According to GFN1-xTB (tight binding), MoSSe [P63mc] (+2.4% biaxial strain in the (0001) plane) (remark: doubtful: it relaxed to a cell whose proportions differ from the given one's by over 8%) has an energy difference ΔE with respect to the unstrained lattice of 11.12 meV atom⁻¹ and an average of the two in-plane principal stresses (tension taken as positive) of 3.762 GPa.
According to PBEsol, SnBaCs2Br2Cl4 [I4/mmm] has a theoretical E_g (direct) of 3.060 eV.
At the optB88-vdW level, the aluminum gallium zinc oxide AlGaZnO4 [R3m] shows a theoretical energy band gap of 1.91 eV.
At the MACE-MPA-0 (machine-learned potential) level, the gold silver antimonide AuAgSb [P4/nmm] shows an elastic stiffness constant C44 of 11.09 GPa.
According to PBEsol, rock-salt manganese(II) sulfide (remark: not the ground state) has a volume of 15.3 Å³/atom. As measured, it has a volume of 17.82 Å³/atom (diffraction).
According to optB88-vdW, intermetallic Ag2CuSn [P3m1] (8 GPa) has a volume of 17.4 Å³/atom.
At the PET-MAD-S 1.6 (machine-learned potential) level, the indium gallium aluminum nitride In4GaAlN6 [P3m1] shows an E_form of -0.38 eV atom⁻¹.
According to PBEsol, intermetallic W2RuFe3 [Ama2] (-1% equibiaxial strain in (010)) has a cell length a of 7.651 Å, a lattice constant b of 8.218 Å, a c lattice constant of 4.710 Å, a D_calc of 14.27 g/cc, an average nearest-neighbor distance of 2.436 Å and a d_min(W–first shell) of 2.695 Å.
According to HSE06@PBE, soda ash [C2/m] (+3% equibiaxial strain in (001)) has a theoretical E_g (direct) of 5.929 eV.
According to SCAN, K2SeBr6 [Fm-3m] (remark: doubtful: it includes the strain energy of another functional's geometry) has an E_form of -1.15 eV atom⁻¹.
At the LDA level, ZnSiN2 [R3m] (+1.6% biaxial strain in the (0001) plane) (remark: without LO-TO splitting) shows a top zone-centre optical mode of 995 1/cm.
At the PBEsol level, the cadmium zinc germanide CdZnGe [P-6m2] (8 GPa) shows a volume of 16.9 Å³/atom.
At the PBE level, ordered Sn0.5Ge0.5 [I-4m2] (+1% equibiaxial strain in (110)) shows an ε_⊥ (normal to the (110) plane) of -0.664 %.
According to MS2, ordered CdSe0.5Te0.5 [P4/mmm] (1.5 GPa) has a mean density of states in a window of roughly ±0.2 eV centred on E_F of 0.303 states/eV per atom and a mean magnitude of the group velocity on the Fermi surface of 4.573 10⁵ m/s.
According to WC, a sheet of Bi2Te2Se (+2% biaxial strain in its plane) has an average electron effective mass of 0.08 m_e.
At the PBE level, TiVNbHfO8 [Pmmm] shows a magnetization M of 0.15 μB/atom.